Calculated properties

compound  space group  system  functional  remark  result  experimental value
Cd3 Ga3 S2 Sb3 Se1  Cm  -  PBE0  -  volume 27.7 Å³ per atom  -
Ag2GeMoN4  I-4  -  PBEsol  doubtful: the gap is so narrow that the bands may be inverted  electron effective mass m* 0.67 m_0  -
CsRb2MgBr5  Immm  +0.75% biaxial strain in the (100) plane  PBEsol  -  static εr 7.7  -
chalcopyrite CdSiAs2  I-42d  -  LDA  -  theoretical minimum direct band gap 0.412 eV  band gap 1.6 eV
Ag1 Cu1 O10 S4  P-1  on the lattice of CuAgSe4O10  rVV10  -  avg. NN distance rNN 1.611 Å; mean distance d_avg of the 3 nearest atoms from the S site 1.593 Å  -
B2 Cd2 Co3  Cmmm  -  r2SCAN+rVV10  doubtful: it includes the strain energy of another functional's geometry  E_f 0.04 eV atom⁻¹  -
zinc-blende AlP  -  -0.8% biaxial strain in the (111) plane  PBEsol  -  volume 20.2 Å³ per atom  -
As2 Ca1 Mg1 Na2  P-4m2  -  PET-OMat-S (machine-learned potential)  -  lowest optical phonon frequency at Γ (imaginary shown as negative) 18.35 cm⁻¹  -
Al3 As1 In1 P3  Amm2  -  r2SCAN  -  unit cell dimension a 3.972 Å; unit cell dimension b 7.975 Å; lattice parameter c 11.25 Å; mass per unit volume 3.389 g/cm3; avg. NN distance rNN 2.413 Å; minimum first-shell distance around As 2.412 Å  -
Mg1 Se1 Te1 Zn1  R3m  +1.6% biaxial strain in the (0001) plane, other dimensions held  SevenNet-l3i5 (machine-learned potential)  -  strain energy Es 4.916 meV atom⁻¹; ⟨σ∥⟩ (tension positive) 1.666 GPa  -
Ni1 Zn5  R32  -  HSE06  -  volume 13.6 Å³ per atom  -
Ag1 Mg1 Rb1 Te2  I-4m2  -0.5% uniaxial strain along [001]  r2SCAN  -  lowest optical phonon frequency at Γ (imaginary shown as negative) 44.80 cm⁻¹; ⟨ε∞⟩ 5.405; zero-frequency electronic refractive index (directional average) 2.325  -
Ag2HgSnSeS3  Cm  -  PBEsol  -  E_f -0.24 eV atom⁻¹  -
ordered InAs0.25P0.75  Pm-3m  -1% uniaxial strain along [110]  r2SCAN+D3(BJ)  -  DOS near EF (about ±0.2 eV) 0.560 states/eV per atom  -
As5 In6 Sb1  P3m1  -  PBEsol  -  volume 29.2 Å³ per atom  -
Bi2 O1 Se2  C2/m  -  rVV10  -  lowest optical phonon frequency at Γ (imaginary shown as negative) 35.10 cm⁻¹  -
Ba1 Bi2 Ca1 Zn1  Cmc21  -  PET-OMat-S (machine-learned potential)  -  volume 34.1 Å³ per atom  -
Cl2 F1 K1  P4/mmm  -  PET-MAD-S 1.6+D3(BJ) (machine-learned potential)  without LO-TO splitting  highest optical phonon frequency at Γ 482 cm⁻¹  -
As2 O1 S2  Cmc21  -  r2SCAN+D3(BJ)  without LO-TO splitting  highest optical phonon frequency at Γ 811 cm⁻¹  -
C2 Ga2 Mo1 Ta3  P3m1  -  MACE-MPA-0 (machine-learned potential)  -  E_f -0.45 eV atom⁻¹  -
Au1 Hf2 Ni1  Amm2  -  PBEsol  without LO-TO splitting  highest optical phonon frequency at Γ 180 cm⁻¹  -
Ga1 In3 S1 Se1 Te2  Cm  +2.25% shear strain between [001] and [010]  optB88-vdW  -  theoretical minimum direct band gap 0.432 eV  -
Bi1 In3 O16 Ta4  P1  -  r2SCAN+D3(BJ)-ATM  -  ⟨ε∞⟩ 4.975; zero-frequency electronic refractive index (directional average) 2.230  -
Hf1 Ir4 Ti1 Zn2  P4/mmm  -  PET-OMat-S (machine-learned potential)  -  elastic stiffness c44 120.1 GPa; Voigt-Reuss-Hill Poisson ratio ν_VRH 0.315; polycrystalline P-wave velocity 4.607 km/s; transverse wave speed cT in a polycrystalline solid 2.393 km/s; θD^el 322.8 K  -
Al1 Ga2 Ta1  I4/mmm  -  WC  -  volume 15.6 Å³ per atom  -
Cu2SnGeP4  I-4  -  r2SCAN  -  volume 19.8 Å³ per atom  -
CaZnBi  I4/mmm  -  optB86b-vdW  -  volume 25.8 Å³ per atom  -
Al3 Cu1 Pt1 Ru1  I4/mmm  -  PET-MAD-S 1.6 (machine-learned potential)  -  volume 13.4 Å³ per atom  -
chalcopyrite CuGaTe2  -  -  PET-OMat-S (machine-learned potential)  -  lowest optical phonon frequency at Γ (imaginary shown as negative) 53.98 cm⁻¹  -
Pd3In  Pmmn  -  HSE06  -  theoretical E_gap 0.00 eV  -
Sc2S  P-3m1  -  HSE06  -  lowest optical phonon frequency at Γ (imaginary shown as negative) 179.7 cm⁻¹  -
ordered AlAs0.8Sb0.2  I-4  -  PBEsol  -  harmonic average of the effective mass of holes over crystal directions 0.222 m_0; shear modulus (VRH average) 36.79 GPa; Hill Young's modulus EH 93.49 GPa; elastic stiffness c11 109.3 GPa; elastic stiffness c12 42.98 GPa  -